Simulation summary

Calculations on ordered Sn0.5Ge0.25Si0.25N [I-42m] with PBEsol yield a volume of 13 Å³ per atom.

With LDA, we obtain for Al8Ge [I4/mmm] a volume of 16 Å³ per atom.

With PBEsol, we obtain for BaPbRuGe2 [I4mm] a volume of 23 Å³ per atom.

Calculations on NbCu3 [Fm-3m] with PBEsol yield a volume of 13 Å³ per atom.

Calculations on FePt3Pd12 [P4/mmm] with EAM (force field) yield a volume of 14 Å³ per atom.

With PBEsol, we obtain for Mg2Cd3ZnS6 [P2/m] (-1% axial strain in the [001] direction) a volume of 18 Å³ per atom.

Calculations on Sc5RhCu4 [P4/mmm] with PBEsol yield a volume of 17 Å³ per atom.

Calculations on Fe2Si [P-3m1] with LDA yield a volume of 10 Å³ per atom.

With SevenNet-0 (machine-learned potential), we obtain for SrPdSb [P63/mmc] a volume of 28 Å³ per atom.

With PET-OMat-S (machine-learned potential), we obtain for Rh2CoSn [I4/mmm] a volume of 15 Å³ per atom.

With PBEsol, we obtain for Ir21B6Sn2 [Fm-3m] (5 GPa) a volume of 13 Å³ per atom.

Calculations on Y3Ru2Zn4 [C2/m] with r²SCAN yield a volume of 19 Å³ per atom.

With HSE06, we obtain for ordered Ir2Si0.5Ge0.5 [Pmn21] a volume of 14 Å³ per atom.

Calculations on AlB3N4 [Cm] with r2SCAN+rVV10 yield a volume of 8 Å³ per atom.

With HSE06+D3, we obtain for C5H5FIN [P21/m] (1.5 GPa) a volume of 12 Å³ per atom.

With rev-vdW-DF2, we obtain for KHSe [P21/m] (remark: doubtful: it relaxed to a cell whose proportions differ from the given one's by over 8%) a volume of 25 Å³ per atom.

Calculations on Ba2Pt3AuSn4 [P-4m2] with PBEsol yield a volume of 24 Å³ per atom.

With PBEsol, we obtain for AuIn2SnBi [P3m1] (biaxial ε∥ = +3%, (0001) plane) a volume of 27 Å³ per atom.

Experimentally, unstrained Na3TaF8 (C2/c) has a volume of 12.42 Å³/atom (diffraction). Calculations on Na3TaF8 [C2/c] (biaxial ε∥ = -1%, (100) plane) with PET-OMat-S+D3(BJ) (machine-learned potential) yield a volume of 12 Å³ per atom.

Calculations on ordered Al0.625Ga0.375As0.75Sb0.25 [Cm] with PBEsol yield a volume of 24 Å³ per atom.

As measured, unstrained Ti2N (P42/mnm) has a volume of 12.37 Å³/atom (diffraction). With PBEsol, we obtain for ε-Ti2N (-4.5% axial strain in the [001] direction) a volume of 12 Å³ per atom.

Calculations on Mg2YAsO6 [R3] with SevenNet-l3i5 (machine-learned potential) yield a volume of 11 Å³ per atom.

With rev-vdW-DF2, we obtain for PF3 [Ama2] (biaxial ε∥ = -0.75%, (100) plane) a volume of 17 Å³ per atom.

With LDA, we obtain for Cu2ZnSiSe2Te2 [C2] a volume of 23 Å³ per atom.